{"compound": "ZnSO4", "space_group": "Cmcm", "method": "DD-r2SCANH with spin-orbit coupling", "calculated bandgap energy [eV]": 8.13}
{"compound": "YBr2F", "space_group": "No. 194", "method": "r2SCAN+rVV10", "calculated bandgap energy [eV]": 4.22}
{"compound": "CdTl2O2Cl4", "space_group": "No. 11", "method": "DFT-HSE06", "calculated bandgap energy [eV]": 2.53}
{"compound": "AgBiCl6", "space_group": "C2", "method": "vdW-DF3-opt2", "calculated bandgap energy [eV]": 0.19}
{"compound": "aluminum arsenate (AlAsO4)", "space_group": "No. 152", "method": "DFT-r2SCAN", "calculated bandgap energy [eV]": 5.02}
{"compound": "Pd2Pb2Ge", "space_group": "Cm", "method": "DFT-r2SCAN", "calculated bandgap energy [eV]": 0.00}
{"compound": "In2K2Rb2O3", "space_group": "No. 2", "method": "DD-r2SCANH with spin-orbit coupling", "calculated bandgap energy [eV]": 2.08}
{"compound": "ZnBiO2Cl", "space_group": "No. 99", "method": "DFT-HSE06", "calculated bandgap energy [eV]": 3.30}
{"compound": "ramsdellite TiO2", "space_group": "Pnma", "method": "DFT-HSE06", "calculated bandgap energy [eV]": 4.14, "measured": "TiO2 (phase not stated): band gap = 3.0 eV (bulk)"}
{"compound": "NbSe2Br2", "space_group": "No. 2", "method": "HSE06+D3", "calculated bandgap energy [eV]": 1.76}
{"compound": "CALYO (CaYAlO4)", "space_group": "No. 107", "method": "an optimally tuned hybrid with spin-orbit coupling", "calculated bandgap energy [eV]": 6.11}
{"compound": "vacancy-ordered double perovskite thallium zirconium chloride", "method": "r2SCAN+rVV10", "calculated bandgap energy [eV]": 3.81}
{"compound": "YbRaSbH", "space_group": "No. 129", "method": "r2SCAN+rVV10", "calculated bandgap energy [eV]": 0.00}
{"compound": "La3MgAlS7", "space_group": "P63", "method": "DFT-r2SCAN", "calculated bandgap energy [eV]": 2.77}
{"compound": "HgCs2F4", "space_group": "No. 139", "method": "r2SCAN+rVV10", "calculated bandgap energy [eV]": 2.49}
{"compound": "HfBrCl", "space_group": "P-3m1", "method": "HSE06+D3", "calculated bandgap energy [eV]": 1.18}
{"compound": "CuCaP", "space_group": "No. 194", "method": "r2SCAN+rVV10", "calculated bandgap energy [eV]": 0.00, "measured": "CuCaP (hexagonal, planar Cu-P sheets, P63/mmc): band gap = 0.9 eV (film, optical transmission and reflection)"}
{"compound": "YGeBr2Cl3", "space_group": "No. 11", "method": "DFT-HSE06", "calculated bandgap energy [eV]": 4.44}
{"compound": "Pb2PtBr6", "space_group": "P21/c", "method": "DFT-HSE06", "calculated bandgap energy [eV]": 2.93}
{"compound": "ThPbF6", "space_group": "No. 11", "method": "DFT-HSE06", "calculated bandgap energy [eV]": 6.76}
{"compound": "Ga2CoFe", "space_group": "No. 225", "system": "spin-paired calculation", "method": "DFT-r2SCAN", "calculated bandgap energy [eV]": 0.00}
{"compound": "CsLi2O3H3", "space_group": "No. 11", "method": "DD-r2SCANH with spin-orbit coupling", "calculated bandgap energy [eV]": 8.57}
{"compound": "Na2PbF6", "space_group": "Immm", "method": "DFT-HSE06", "calculated bandgap energy [eV]": 4.32}
{"compound": "RbLaSe2", "space_group": "R-3m", "method": "DFT-HSE06", "calculated bandgap energy [eV]": 3.01}
{"compound": "GaMgRbF6", "space_group": "No. 216", "method": "DFT-HSE06", "calculated bandgap energy [eV]": 8.39}
{"compound": "ScGaO3", "space_group": "P63cm", "method": "DFT-HSE06", "calculated bandgap energy [eV]": 4.99}
{"compound": "MgCs3Cl5", "space_group": "No. 140", "method": "r2SCAN+rVV10", "calculated bandgap energy [eV]": 5.27}
{"compound": "NbS2I2", "space_group": "No. 2", "method": "r2SCAN+rVV10", "calculated bandgap energy [eV]": 1.54}
{"compound": "NiScAs", "space_group": "No. 216", "method": "HSE06 with spin-orbit coupling", "calculated bandgap energy [eV]": 0.68}
{"compound": "barium monosilicide (BaSi)", "space_group": "No. 141", "method": "DFT-PBE", "calculated bandgap energy [eV]": 0.00}
{"compound": "double perovskite barium lutetium tantalate", "method": "DFT-HSE06", "calculated bandgap energy [eV]": 5.05}
{"compound": "SnICl", "space_group": "No. 129", "method": "DFT-HSE06", "calculated bandgap energy [eV]": 2.93}